DFT results

rhombohedral CaMgO₂ [R3̄m] by PBEsol -> single-crystal elastic constant C33 273.3 GPa, single-crystal elastic constant C44 89.13 GPa, Poisson's ratio from the Hill-averaged bulk and shear moduli 0.231, polycrystalline longitudinal elastic wave velocity vl 8.400 km/s, polycrystalline transverse sound velocity 4.970 km/s, Debye temperature (elastic) 727.8 K
rhombohedral CuAlTe₂ (copper aluminum telluride) [R3̄m] by r²SCAN -> single-crystal elastic constant C33 189.5 GPa, single-crystal elastic constant C44 2.15 GPa, Poisson's ratio from the Hill-averaged bulk and shear moduli 0.383
tetragonal ordered Sc₀.₅Ga₀.₅N [P4̄m2] by PBEsol -> single-crystal elastic constant C33 214.9 GPa, single-crystal elastic constant C44 59.94 GPa, Poisson's ratio from the Hill-averaged bulk and shear moduli 0.356, polycrystalline longitudinal elastic wave velocity vl 7.045 km/s, polycrystalline transverse sound velocity 3.330 km/s, Debye temperature (elastic) 477.1 K
Ti3Mo3Al2 [R32] by r²SCAN -> single-crystal elastic constant C33 265.5 GPa, single-crystal elastic constant C44 67.99 GPa, Poisson's ratio from the Hill-averaged bulk and shear moduli 0.334, polycrystalline longitudinal elastic wave velocity vl 6.260 km/s, polycrystalline transverse sound velocity 3.122 km/s, Debye temperature (elastic) 416.6 K
rhombohedral ordered ZnS₀.₅Te₀.₅ [R3m], (0001) plane strained biaxially by +0.75% by PBEsol -> single-crystal elastic constant C33 112.2 GPa, single-crystal elastic constant C44 23.73 GPa, ΔE vs. the undeformed cell 0.577 meV/atom, direction-averaged in-plane stress σip (positive for tension) 0.864 GPa, Poisson's ratio from the Hill-averaged bulk and shear moduli 0.297, polycrystalline longitudinal elastic wave velocity vl 4.304 km/s
rhombohedral C₂MoNbTi [R3m] by r²SCAN -> single-crystal elastic constant C33 449.1 GPa, single-crystal elastic constant C44 105.3 GPa, Drude ħω_p (rms average over x, y and z) 4.191 eV, basal-plane Drude plasma energy ħω_p 4.189 eV, bare c-axis plasma frequency ωp,c 4.194 eV, ρ0λ averaged over transport directions 15.01 10⁻¹⁶ Ω m²
tetragonal lead titanium oxide [P4mm] by PBEsol -> single-crystal elastic constant C33 43.46 GPa, single-crystal elastic constant C44 54.54 GPa, Poisson's ratio from the Hill-averaged bulk and shear moduli 0.259, polycrystalline longitudinal elastic wave velocity vl 4.021 km/s, polycrystalline transverse sound velocity 2.294 km/s, Debye temperature (elastic) 325.4 K [experiment: C33 70 GPa (single crystal, Brillouin scattering), C44 65 GPa (perovskite, 300 K, Brillouin scattering), Poisson's ratio 0.2 (perovskite, ceramic, approximate), Debye temperature 337 K (polycrystal, calorimetric, specific heat)]
tetragonal CHfN₂Ti₂ [I4/mmm] by r²SCAN -> single-crystal elastic constant C33 619.3 GPa, single-crystal elastic constant C44 188.0 GPa, Drude ħω_p (rms average over x, y and z) 6.238 eV, basal-plane Drude plasma energy ħω_p 6.036 eV, bare c-axis plasma frequency ωp,c 6.624 eV, ρ0λ averaged over transport directions 8.500 10⁻¹⁶ Ω m²
trigonal Al₂C₂HfTa₃ [P3m1] by r²SCAN -> single-crystal elastic constant C33 330.8 GPa, single-crystal elastic constant C44 152.5 GPa, Poisson's ratio from the Hill-averaged bulk and shear moduli 0.223, polycrystalline longitudinal elastic wave velocity vl 5.708 km/s, polycrystalline transverse sound velocity 3.410 km/s, Debye temperature (elastic) 458.3 K
rhombohedral KO₂Y [R3̄m], same cell size and shape as KLaO₂ by PBEsol -> single-crystal elastic constant C33 82.11 GPa, single-crystal elastic constant C44 24.41 GPa, Poisson's ratio from the Hill-averaged bulk and shear moduli 0.170, polycrystalline longitudinal elastic wave velocity vl 5.016 km/s, polycrystalline transverse sound velocity 3.163 km/s, Debye temperature (elastic) 394.0 K
tetragonal ordered Hf₀.₅Zr₀.₂₅Ti₀.₂₅N [I4̄m2] by PBEsol -> single-crystal elastic constant C33 600.5 GPa, single-crystal elastic constant C44 132.4 GPa, Poisson's ratio from the Hill-averaged bulk and shear moduli 0.246, polycrystalline longitudinal elastic wave velocity vl 6.988 km/s, polycrystalline transverse sound velocity 4.057 km/s, Debye temperature (elastic) 601.5 K
CaWO4 [I41/a] by PBEsol -> single-crystal elastic constant C33 128.8 GPa, single-crystal elastic constant C44 28.04 GPa, Poisson's ratio from the Hill-averaged bulk and shear moduli 0.343, polycrystalline longitudinal elastic wave velocity vl 4.389 km/s, polycrystalline transverse sound velocity 2.144 km/s, Debye temperature (elastic) 306.2 K [experiment: C33 135.6 GPa (4.2 K, ultrasound velocities), C44 35.6 GPa (4.2 K, ultrasound velocities), Poisson's ratio 0.29, longitudinal speed of sound 4.616 km/s (tetragonal, 293 K, Hill average of single-crystal elastic constants), transverse speed of sound 2.465 km/s (tetragonal, 295 K, Hill average of measured adiabatic single-crystal elastic constants), Debye temperature 348.1 K (tetragonal, 295 K, from elastic constants, Hill average of measured adiabatic single-crystal elastic constants)]
tetragonal CaNi₂Si₂ [I4/mmm] by PBEsol -> single-crystal elastic constant C33 185.5 GPa, single-crystal elastic constant C44 67.74 GPa, Poisson's ratio from the Hill-averaged bulk and shear moduli 0.284, polycrystalline longitudinal elastic wave velocity vl 6.370 km/s, polycrystalline transverse sound velocity 3.499 km/s, Debye temperature (elastic) 471.6 K
tetragonal AlAs₃In₂ [I4̄m2] by PBEsol -> single-crystal elastic constant C33 85.72 GPa, single-crystal elastic constant C44 39.65 GPa, Poisson's ratio from the Hill-averaged bulk and shear moduli 0.287, estimated Vickers hardness (empirical correlation) 4.571 GPa, polycrystalline longitudinal elastic wave velocity vl 4.472 km/s, polycrystalline transverse sound velocity 2.445 km/s
wurtzite cadmium(II) sulfide [P6₃mc] by PBEsol -> single-crystal elastic constant C33 94.56 GPa, single-crystal elastic constant C44 14.93 GPa, Poisson's ratio from the Hill-averaged bulk and shear moduli 0.372, polycrystalline longitudinal elastic wave velocity vl 4.174 km/s, polycrystalline transverse sound velocity 1.886 km/s, Debye temperature (elastic) 217.0 K [experiment: C33 93.6 GPa (hexagonal, single crystal, constant electric field), C44 14.7 GPa (hexagonal, single crystal, 293 K, ultrasonic), Poisson's ratio 0.38 (hexagonal, 293 K, polycrystal average from single-crystal data), longitudinal speed of sound 4500 m/s (hexagonal, point group 6mm, single crystal, extensional mode), transverse speed of sound 1.79 km/s, Debye temperature 215 K (hexagonal)]
CdZnSSe [P3m1], on the lattice of HgZnSSe by PBEsol -> single-crystal elastic constant C33 113.7 GPa, single-crystal elastic constant C44 18.27 GPa, Poisson's ratio from the Hill-averaged bulk and shear moduli 0.334, polycrystalline longitudinal elastic wave velocity vl 4.109 km/s, polycrystalline transverse sound velocity 2.054 km/s, Debye temperature (elastic) 238.5 K
trigonal ordered In₀.₅Al₀.₅N [P3m1], (0001) plane strained biaxially by +0.8% by PBEsol -> single-crystal elastic constant C33 316.8 GPa, single-crystal elastic constant C44 63.64 GPa, ΔE vs. the undeformed cell 1.562 meV/atom, direction-averaged in-plane stress σip (positive for tension) 2.455 GPa, Poisson's ratio from the Hill-averaged bulk and shear moduli 0.291, polycrystalline longitudinal elastic wave velocity vl 6.876 km/s
trigonal ordered Sc₀.₅Al₀.₅N [P3m1], (0001) plane strained biaxially by +1.6% by PBEsol -> single-crystal elastic constant C33 121.0 GPa, single-crystal elastic constant C44 89.77 GPa, ΔE vs. the undeformed cell 3.204 meV/atom, direction-averaged in-plane stress σip (positive for tension) 2.403 GPa, Poisson's ratio from the Hill-averaged bulk and shear moduli 0.333, polycrystalline longitudinal elastic wave velocity vl 7.848 km/s
wurtzite GaN [P63mc] by PBEsol -> single-crystal elastic constant C33 383.9 GPa, single-crystal elastic constant C44 91.11 GPa, Poisson's ratio from the Hill-averaged bulk and shear moduli 0.263, estimated Vickers hardness (empirical correlation) 16.14 GPa, polycrystalline longitudinal elastic wave velocity vl 7.376 km/s, polycrystalline transverse sound velocity 4.182 km/s [experiment: C33 390 GPa (wurtzite, 298 K), C44 105 GPa (298 K), Poisson's ratio 0.18 (single crystal, 298 K), Knoop hardness 10.8 GPa (wurtzite, 300 K), longitudinal speed of sound 7.799 km/s (single crystal, average of measured single-crystal elastic constants), transverse speed of sound 4.44 km/s (from the single-crystal elastic constants)]
trigonal GaHSnSr [P3m1] by PBEsol -> single-crystal elastic constant C33 53.34 GPa, single-crystal elastic constant C44 32.64 GPa, Poisson's ratio from the Hill-averaged bulk and shear moduli 0.195, polycrystalline longitudinal elastic wave velocity vl 4.058 km/s, polycrystalline transverse sound velocity 2.497 km/s, Debye temperature (elastic) 296.0 K
rhombohedral BaTiF₆ (barium fluorotitanate) [R3̄m] by PBEsol -> single-crystal elastic constant C33 115.2 GPa, single-crystal elastic constant C44 18.38 GPa, Poisson's ratio from the Hill-averaged bulk and shear moduli 0.308, polycrystalline longitudinal elastic wave velocity vl 4.556 km/s, polycrystalline transverse sound velocity 2.402 km/s, Debye temperature (elastic) 331.2 K
2H-SiC [P63mc], +3% biaxial strain in the (0001) plane by PBEsol -> single-crystal elastic constant C33 489.2 GPa, single-crystal elastic constant C44 148.6 GPa, ΔE vs. the undeformed cell 32.35 meV/atom, direction-averaged in-plane stress σip (positive for tension) 15.94 GPa, Poisson's ratio from the Hill-averaged bulk and shear moduli 0.131, polycrystalline longitudinal elastic wave velocity vl 11.59 km/s [experiment: unstrained SiC (phase not stated): longitudinal speed of sound 11.73 km/s (ultrasonic); unstrained SiC (α, P63mc): Poisson's ratio 0.19 (ceramic)]
hexagonal In₂Ni₃Pd [P6̄m2] by PBEsol -> single-crystal elastic constant C33 233.1 GPa, single-crystal elastic constant C44 37.64 GPa, Drude ħω_p (rms average over x, y and z) 3.668 eV, basal-plane Drude plasma energy ħω_p 3.894 eV, bare c-axis plasma frequency ωp,c 3.168 eV, ρ0λ averaged over transport directions 11.65 10⁻¹⁶ Ω m²
delafossite copper indium oxide [R3̄m] by PBEsol -> single-crystal elastic constant C33 342.4 GPa, single-crystal elastic constant C44 17.99 GPa, Poisson's ratio from the Hill-averaged bulk and shear moduli 0.374, polycrystalline longitudinal elastic wave velocity vl 5.363 km/s, polycrystalline transverse sound velocity 2.407 km/s, Debye temperature (elastic) 338.8 K